First-principles data

Na₂SiSeO₆ (space group R3), +2.25% biaxial strain in the (11-20) plane by GGA-PBEsol → volume per atom 11.0 Å3/atom
CoAuSn₂ (space group P3̄m1) by r2SCAN meta-GGA → phonon contribution to the basal-plane electrical resistivity at 300 K 8.476 micro-ohm cm, c-axis resistivity due to electron-phonon scattering at 300 K 33.51 micro-ohm cm, electron-phonon coupling parameter 0.350, electron mean free path at 300 K 9.643 nm
ScZrGa (space group I4mm), on the lattice of ScZrAl by GGA-PBEsol (remark: without LO-TO splitting) → ω_max(Γ) 206 cm-1
rutile-type IrO₂ by optB88-vdW → N(E) within ~0.2 eV of E_F 0.505 states/eV per atom
BaSe₃ (space group Aea2) by r2SCAN meta-GGA → E_form -1.20 eV/atom
SrMgSi4 (space group P6/mmm) by r2SCAN+SOC → E_form -0.06 eV/atom
Na₂Hf₂O₅ (space group C2/m) by r2SCAN meta-GGA → E_form -2.98 eV/atom
FeMn₃B₂ (space group Fmm2), +2% biaxial strain in the (001) plane, other dimensions held by PET-OMat-S (machine-learned potential) → minimum optical phonon frequency ω_min at the Γ point (imaginary modes negative) 163.8 cm-1
CaLuZn₄ (space group F4̄3m) by r2SCAN meta-GGA → N(E) within ~0.2 eV of E_F 0.394 states/eV per atom, direction-averaged ω_p 5.086 eV, ρ_0λ averaged over transport directions 13.54 10⁻¹⁶ Ω m²
NiZn₃ (space group I4/mmm), on the lattice of NiAu3 by r2SCAN+rVV10 → total magnetic moment per atom 0.00 μB per atom
Sc₄HfCd (space group P4/mmm) by r2SCAN meta-GGA → electrical resistivity at 300 K 89.8 micro-ohm cm
BeCdSn₂Sb₄ (space group I4̄2m) by GGA-PBEsol → C44 30.91 GPa, highest phonon frequency at q = 0 for the cell used in the calculation 465.8 cm-1, ν_VRH 0.287, longitudinal wave speed c_L in a polycrystal 3.711 km/s, speed of sound (shear waves, polycrystal) 2.028 km/s, elastic Debye temperature θ_D 215.1 K
ZnTe (space group F-43m), -1.5% biaxial strain in the (001) plane by r2SCAN meta-GGA (remark: doubtful) → average κ_L at 300 K 20.79 W m-1 K-1, Tr(κ_L)/3 at 300 K with zero isotopic mass variance 21.76 W m-1 K-1 [expt.: unstrained ZnTe (F-43m): thermal conductivity 0.18 W/(cm K), or 18 W/(m K) (300 K, lattice part)]
Hf₆Al₃CN₂ (space group C2/m) by HSE12s → volume per atom 16.0 Å3/atom
hexagonal ZrO (space group P6̄2m) by GGA-PBEsol → volume per atom 12.6 Å3/atom [expt.: ZrO (Fm-3m): volume 12.33 Å³/atom (diffraction)]
Li4BaAs2 (space group R-3m) by r2SCAN meta-GGA → harmonic average of the effective mass of holes over crystal directions 0.436 mₑ